Compound	Symmetry	System	Theory	Remark	Result	lab value
Ba3SiO5	I4/mcm	substitutional selenium impurity at the oxygen site (next to 1 Si), 1-in-20 replacement	PBEsol	-	computed widest gap near the Fermi level 3.442 eV; computed gap between filled and empty levels 3.442 eV	-
Bi2Sb4SeTe8	Cm	nanosheet, thickness 1 layer	rev-vdW-DF2	-	formation energy -0.10 eV/atom	-
MnFe3CoNi	P4mm	(110) surface, 6.9 Å film	PBEsol	doubtful: the run may have ended in a false, metastable or unconverged electronic or spin state	surface energy 3.11 J/m2	-
BiSb5SeTe8	P1	neutral Te vacancy (site 8 of 8), 30-atom cell, from the pure elements	PET-OMat-S+D3(BJ) (machine-learned potential)	-	formation energy 1.84 eV	-
K7TaAs4	Pmn21	neutral potassium monovacancy (16-fold site), 24 atoms/cell	r2SCAN+rVV10	-	computed widest gap near the Fermi level 1.443 eV; computed gap between filled and empty levels 0.000 eV	undoped K7TaAs4 (Pmn21): band gap = 1.8 eV
zinc-blende BaS	-	-	PBEsol	-	lattice constant a 6.951 Å; density 3.350 g/cm³; mean distance to the nearest neighbour 3.010 Å; mean distance from S to its 4 nearest neighbours 3.010 Å	BaS (Fm-3m): density = 4.25 g/cm³ (given as specific gravity)
CuTeSeCl	P21/c	-	r2SCAN+D4	doubtful	mean electron effective mass 0.86 m_e	-
CoPd5Cu6Sn4	Fmmm	-	r²SCAN	-	density of states within about 0.4 eV of the Fermi level 0.377 states/eV per atom; spin polarisation near the Fermi level -0.07 %; largest spin moment on one atom 1.770 μB	-
Ag5Cu4	Fmmm	(010) surface, 8.1 Å film	optB88-vdW	doubtful: it includes the strain energy of another functional's geometry	surface energy 1.39 J/m2	-
Au2Al	Pnma	(001)-oriented surface, 13.3 Å thick film	r2SCAN+SOC	doubtful: it includes the strain energy of another functional's geometry	surface energy 1.22 J/m2	-
monoclinic EuI2	-	(010)-oriented surface, 8.1 Å thick film	HSE06	-	net magnetic moment 2.33 μB/atom	-
CaMgGa2Al	I-4m2	(100) surface, 8.5 Å film	MS0	doubtful: it includes the strain energy of another functional's geometry	surface energy 1.00 J/m2	-
Mg14YSn	P-6m2	neutral hydrogen in an interstitial position, 32 atoms/cell	rMS-RPBEl	-	density of states within about 0.4 eV of the Fermi level 0.471 states/eV per atom	-
Ca2Sc2Sb2P	I4/mmm	-	MACE-MPA-0 (machine-learned potential)	-	lowest optical phonon at the zone centre (negative if imaginary) 78.39 cm⁻¹	-
BaZrNb2O8	P-3m1	(10-10)-oriented surface, 5.1 Å thick film	SCAN	doubtful: it includes the strain energy of another functional's geometry	surface energy 1.81 J/m2	-
Ca2OS	Pmmn	-	MACE-MPA-0 (machine-learned potential)	-	volume 19.3 Å³/atom	-